## Ca₂Hf₃O₈ (P1̄, No. 2)
DFT-HSE06 results
volume per atom: 13.6 Å³/atom

## Pt₆TlGa₅ (P6̄2m, No. 189)
DFT-r2SCAN results
volume per atom: 17.6 Å³/atom

## Na₂ZnH₂Te (Pmmn, No. 59)
r²SCAN+rVV10 results
volume per atom: 19.3 Å³/atom

## UB₆O₁₂ (R3̄, No. 148)
DFT-r2SCAN results
volume per atom: 15.2 Å³/atom

## ZnV₇O₁₇ (C2, No. 5)
r²SCAN+U results
volume per atom: 14.5 Å³/atom

## BaBr₂F₈ (I4̄, No. 82)
DFT-r2SCAN results
volume per atom: 17.1 Å³/atom

## La₂ThSiTe₃ (P2₁2₁2₁, No. 19)
r²SCAN+rVV10 results
volume per atom: 30.1 Å³/atom

## weberite Ca₂Sb₂O₇
DFT-HSE06 results
volume per atom: 12.7 Å³/atom
observed: Ca2Sb2O7 (Fd-3m): volume 12.27 Å³/atom (diffraction)

## Sc₂Mo₃O₁₂ (P4̄2₁m, No. 113)
DFT-r2SCAN results
volume per atom: 15.1 Å³/atom

## LaNiSb (P63/mmc)
DFT-r2SCAN results
volume per atom: 23.8 Å³/atom

## TiVTe₂ (P3̄m1, No. 164)
r²SCAN+rVV10 results
volume per atom: 23.0 Å³/atom

## Be₇HgPo₄Te₄ (C2, No. 5)
DFT-r2SCAN results
volume per atom: 25.3 Å³/atom

## SrLa₃Sb₄ (Cmmm, No. 65)
r²SCAN+rVV10 results
volume per atom: 35.4 Å³/atom

## AgBiS₂ (P3̄m1, No. 164), no spin
r²SCAN+rVV10 results
volume per atom: 24.1 Å³/atom

## CuGaGe2P4 (I-42m)
HSE06+D3 results
volume per atom: 18.8 Å³/atom

## Y₃Pt₈Ga₆ (P6̄m2, No. 187)
DFT-r2SCAN results
volume per atom: 18.0 Å³/atom

## ScGeS3 (R-3)
DFT-r2SCAN results
volume per atom: 22.7 Å³/atom

## Ca2Mg7As3P3 (P31m)
DFT-r2SCAN results
volume per atom: 21.7 Å³/atom

## Ba4VN4 (P-1)
DFT-r2SCAN results
volume per atom: 22.8 Å³/atom

## Nb₂In₂C (P6₃/mmc, No. 194)
r²SCAN+rVV10 results
volume per atom: 17.6 Å³/atom

## Na2SiB3 (R-3m)
DFT-r2SCAN results
volume per atom: 14.7 Å³/atom

## K₇La₅H₂O₁₀ (P3̄m1, No. 164)
DFT-r2SCAN results
volume per atom: 18.9 Å³/atom

## Ga2GeSiTe2 (R3m)
r²SCAN+rVV10 results
volume per atom: 27.1 Å³/atom

## CsAlSb4 (Pnma)
DFT-HSE06 results
volume per atom: 36.5 Å³/atom